{"formula": "ordered In0.5Ga0.5Sb0.5As0.5", "sg": "R3m, No. 160", "xc": "PBE", "DOS at EF [states/eV per atom]": 0.103}
{"formula": "nickel monosulfide", "sg": "Fm-3m, No. 225", "xc": "PBEsol", "DOS at EF [states/eV per atom]": 0.649, "average electron speed at the Fermi level [10⁵ m/s]": 6.967}
{"formula": "(11-20) Si2CGe surface", "sg": "R3m, No. 160", "case": "8.4 Å thick film", "xc": "RPBE", "remark": "doubtful: the cells may differ in a second way, such as a distortion that only some of them made, so their differences needn't come from the stated change", "DOS at EF [states/eV per atom]": 0.324}
{"formula": "TiSnS2Se2", "sg": "P2/m", "case": "sheet, 2 layers", "xc": "PBE+D3(BJ)", "DOS at EF [states/eV per atom]": 0.239}
{"formula": "B2 MgSc", "sg": "Pm-3m", "case": "(110) surface, 10.1 Å film", "xc": "RPBE", "DOS at EF [states/eV per atom]": 1.694}
{"formula": "(001) BaSnGe2 surface", "sg": "Cmcm, No. 63", "case": "10.4 Å thick film", "xc": "LDA", "DOS at EF [states/eV per atom]": 0.189}
{"formula": "YAl2Si2", "sg": "P-3m1, No. 164", "xc": "r²SCAN+SOC", "DOS at EF [states/eV per atom]": 0.300}
{"formula": "Fe2CoMn", "sg": "P4/mmm", "case": "(110) surface, 7.8 Å film", "xc": "PBEsol", "DOS at EF [states/eV per atom]": 1.206, "spin polarisation near the Fermi level [%]": 20.30, "largest on-site spin moment [μB]": 2.669}
{"formula": "HfSeTe", "sg": "P3m1", "case": "sheet, 2 layers", "xc": "PBE", "DOS at EF [states/eV per atom]": 0.226}
{"formula": "(001) FeTi2S2Se2 surface", "sg": "C2/m, No. 12", "case": "10.5 Å thick film", "xc": "PBEsol", "remark": "doubtful", "DOS at EF [states/eV per atom]": 0.508}
{"formula": "Ag", "sg": "Fm-3m", "case": "(110) surface, 7.2 Å film", "xc": "rev-vdW-DF2", "DOS at EF [states/eV per atom]": 0.266}
{"formula": "NbSnSeS3", "sg": "Pm, No. 6", "case": "ultrathin sheet, 1 ML", "xc": "PBE+D3(BJ)", "DOS at EF [states/eV per atom]": 0.442}
{"formula": "(010) CdIn surface", "sg": "Cmmm, No. 65", "case": "4.7 Å thick film", "xc": "PBE", "remark": "doubtful", "DOS at EF [states/eV per atom]": 0.686}
{"formula": "ZrTi2N3", "sg": "Immm, No. 71", "xc": "rev-vdW-DF2", "DOS at EF [states/eV per atom]": 0.426}
{"formula": "(010) VCoCu surface", "sg": "Imm2, No. 44", "case": "10.5 Å thick film", "xc": "PBE", "DOS at EF [states/eV per atom]": 1.095}
{"formula": "(110) AuCuAl4 surface", "sg": "Cmme, No. 67", "case": "6.6 Å thick film", "xc": "r2SCAN", "remark": "doubtful", "DOS at EF [states/eV per atom]": 0.272}
{"formula": "(110) rock-salt titanium mononitride surface", "case": "4.5 Å thick film", "xc": "PBE", "DOS at EF [states/eV per atom]": 0.535}
{"formula": "Ti3Ag", "sg": "Pm-3m, No. 221", "xc": "PBE", "DOS at EF [states/eV per atom]": 2.212, "average electron speed at the Fermi level [10⁵ m/s]": 1.515}
{"formula": "TiPS3", "sg": "R-3", "case": "sheet, 3 layers", "xc": "r2SCAN", "DOS at EF [states/eV per atom]": 0.252, "spin polarisation near the Fermi level [%]": -82.53}
{"formula": "(110) WGeSi surface", "sg": "I4mm, No. 107", "case": "13.9 Å thick film", "xc": "r²SCAN+D3(BJ)-ATM", "DOS at EF [states/eV per atom]": 0.534}
{"formula": "PdAg2", "case": "(001) film, about 9 Å thick ({110} on the underlying cubic axes), with Cu for the outermost Ag", "xc": "RPBE", "DOS at EF [states/eV per atom]": 0.301}
{"formula": "nickel", "sg": "Fm-3m, No. 225", "xc": "PBE", "DOS at EF [states/eV per atom]": 1.621, "average electron speed at the Fermi level [10⁵ m/s]": 2.967, "spin polarisation near the Fermi level [%]": -80.25, "largest on-site spin moment [μB]": 0.645, "experiment": "ordered moment = 0.62 μB (for Ni, neutron scattering)"}
{"formula": "(111) L12 FeNi3 surface", "case": "8.1 Å thick film", "xc": "r2SCAN", "remark": "doubtful", "DOS at EF [states/eV per atom]": 0.402, "spin polarisation near the Fermi level [%]": -34.89}
{"formula": "TiAl2", "case": "thin film exposing the (001) face, thickness ≈ 12 Å, Ge substituted for the outermost Al", "xc": "PBEsol", "DOS at EF [states/eV per atom]": 0.562}
{"formula": "VSeTe", "sg": "P-3m1, No. 164", "xc": "LDA", "DOS at EF [states/eV per atom]": 0.769, "spin polarisation near the Fermi level [%]": 3.91, "largest on-site spin moment [μB]": 0.519}
{"formula": "CoPdSi2", "sg": "P21", "case": "(001) surface, 13.8 Å film", "xc": "PBEsol", "DOS at EF [states/eV per atom]": 0.393}
{"formula": "ZrNb2", "sg": "Fmmm", "case": "(010) surface, 19.7 Å film", "xc": "PBEsol", "DOS at EF [states/eV per atom]": 1.554}
{"formula": "In3AsP2", "sg": "P4mm", "case": "(110) surface, 5.6 Å film", "xc": "PBEsol", "remark": "doubtful", "DOS at EF [states/eV per atom]": 0.342}
{"formula": "(010) nickel monosilicide surface", "sg": "Pmmn, No. 59", "case": "8.2 Å thick film", "xc": "LDA (VWN)", "DOS at EF [states/eV per atom]": 0.267}
{"formula": "ferrous oxide", "sg": "P42/mmc, No. 131", "xc": "r2SCAN", "remark": "not the ground state", "DOS at EF [states/eV per atom]": 0.505, "average electron speed at the Fermi level [10⁵ m/s]": 2.542, "spin polarisation near the Fermi level [%]": -66.37, "largest on-site spin moment [μB]": 3.303, "experiment": "FeO (Fm-3m): ordered moment = 4.03 μB (for Fe, for the composition Fe₀.₉₉O, at 8 K, by neutron diffraction, on a powder)"}
{"formula": "(100) Co2NiSi6 surface", "sg": "I4/mmm, No. 139", "case": "3.8 Å thick film", "xc": "PBE", "DOS at EF [states/eV per atom]": 0.469}
{"formula": "Ni2GeSi", "sg": "P21/m", "xc": "r2SCAN", "DOS at EF [states/eV per atom]": 0.253}